Q: What does DFT (r2SCAN) give for intermetallic YbPd$_5$ (P6/mmm) (remark: doubtful: two programs disagree under PBEsol)?
A: The density of states within about 0.4 eV of the Fermi level is 0.776 states/eV per atom.

Task: estimate the DFT-PBEsol result for the $\mathrm{Ga_{S}}^{×}$ defect in GaIn$_3$STe$_3$ (Cm) (32-atom supercell, referenced to the pure elements).
Answer: formation energy 1.52 eV

Q: What does r2SCAN-L give for the $\mathrm{Nb_{W}}$ defect in F$_8$OW$_2$ (C2/m) (substitution level 1/6)?
A: The calculated widest gap near the Fermi level is 4.218 eV and the calculated gap between filled and empty levels is 0.000 eV.

Q: What does DFT (r2SCAN) give for the $\mathrm{v_{W}}^{×}$ defect in tungsten molybdenum carbide WMo$_5$C$_3$ (Cm) (36-atom supercell, referenced to the pure elements)?
A: The formation energy is 2.19 eV.

Q: What does r2SCAN+SOC give for intermetallic AuCu$_2$Zn (Pmmm)?
A: The density of states within about 0.2 eV of the Fermi level is 0.266 states/eV per atom and the mean Fermi velocity is 10.15 10⁵ m/s.

Q: What does DFT-PBEsol give for the $\mathrm{Rh_{W}}^{×}$ defect in intermetallic WRh$_7$ (Fm-3m) (supercell size: 32 atoms)?
A: The density of states within about 0.4 eV of the Fermi level is 1.181 states/eV per atom.

Q: What does WC give for a thin film exposing the (110) face of intermetallic Hf$_2$Au$_3$Cu (thickness of about 7 Å, with substitution of the outermost Au by Ag)?
A: The density of states within about 0.2 eV of the Fermi level is 0.733 states/eV per atom.

Task: estimate the DFT (r2SCAN) result for the $\mathrm{H_{i}}^{×}$ defect in β-Hg (32-atom supercell, referenced to the pure elements) (remark: doubtful: it relaxed to a cell whose proportions differ from the given one's by over 8%).
Answer: formation energy 0.94 eV

Q: What does r2SCAN+D4 give for the (11-20) intermetallic LaAu$_4$AgGa$_2$ surface (R-3m) (film 8.9 angstroms in thickness)?
A: The work function is 4.20 eV.

Q: What does MACE-MPA-0 (machine-learned potential) give for AlGaNSb (Cc)?
A: The volume is 18.5 Å³/atom.

Q: What does hybrid DFT (HSE06) give for zero-dimensional perovskite Cs4PbBr6 (R-3c)?
A: The calculated widest gap near the Fermi level is 4.772 eV and the calculated gap between filled and empty levels is 4.772 eV.
Experiment gives Cs4PbBr6 (R-3c) an optical gap of 3.6 eV (powder, 295 K, diffuse reflectance).

Q: What does hybrid DFT (HSE06) give for O substituting for N (site 1 of 3) in ZrNb2N3 (P-6m2) (1 in 24)?
A: The substitution energy is -1.16 eV.

Q: What does DFT (r2SCAN) give for the $\mathrm{O_{i}}^{×}$ defect in intermetallic CuAl$_4$ (I4/mmm) (supercell size: 25 atoms)?
A: The largest shift of a host atom is 0.146 Å.

Task: estimate the hybrid DFT (HSE06) result for Au6Zn8Sn (R-3).
Answer: density of states within about 0.4 eV of the Fermi level 0.219 states/eV per atom

Q: What does HSE12s give for the (110) intermetallic Nb$_8$Ir surface (I4/mmm) (film 20.5 angstroms in thickness) (remark: doubtful: it includes the strain energy of another functional's geometry)?
A: The surface energy is 2.66 J/m2.

Task: estimate the DFT (r2SCAN) result for the $\mathrm{Cd_{Ga}}$ defect (site 2 of 5) in intermetallic Y$_2$PdGa$_7$ (P-4m2) (substitution level 1/28).
Answer: substitution energy 0.05 eV

Task: estimate the BEEF-vdW result for the (11-20) surface of NaCuBrI (P3m1) (10.8 Å film) (remark: doubtful: it includes the strain energy of another functional's geometry).
Answer: surface energy 0.14 J/m2

Q: What does DFT (LDA) give for intermetallic Pt$_5$Pd$_2$Zn (Pbam)?
A: The density of states within about 0.4 eV of the Fermi level is 1.127 states/eV per atom.

Q: What does DFT-PBEsol give for a neutral Ni-on-Mn antisite in MnFePtNi (Imm2) (32-atom cell, from the pure elements)?
A: The formation energy is 0.20 eV.

Task: estimate the r2SCAN-L result for Ti2Si (P31m).
Answer: density of states within about 0.4 eV of the Fermi level 0.699 states/eV per atom

Q: What does DFT (r2SCAN) give for a neutral Mg vacancy in MgCu2O4 (I41/amd) (28-atom cell)?
A: The mean outward shift of the defect site's first shell of neighbours is 0.188 Å and the largest shift of a host atom is 0.237 Å.

Q: What does PET-OMAD-S (machine-learned potential) give for CLu$_4$S$_3$ (Cmmm)?
A: The bulk modulus is 97 GPa.

Task: estimate the SevenNet-l3i5 (machine-learned potential) result for the (110) surface plane of gallium niobium oxide GaNbO$_4$ (I4$_1$md) (film 9.3 angstroms in thickness).
Answer: surface energy 0.72 J/m2

Q: What does r2SCAN+D3(BJ) give for an atomically thin sheet of SbSiTe3 (No. 148) (4-layer-thick film)?
A: The mean distance to the nearest neighbour is 2.592 Å, the height between the outermost atoms is 25.32 Å and the mean spacing of the layers is 7.138 Å.